spinel CdIn₂S₄, using the r2SCAN-rVV10 relaxed structure by r2SCAN meta-GGA (remark: of the electrons alone, at long wavelengths) -> refractive index 2.52, birefringence 0.000 [measured: refractive index = 2.55]
TiAl3-type VPt₃ by MACE-MPA-0 (a learned potential that was trained on PBE), at its own relaxed structure and not DFT's -> energy of formation -0.46 eV per atom [measured: formation enthalpy = -110 kJ/mol (direct synthesis calorimetry at 1473 K)]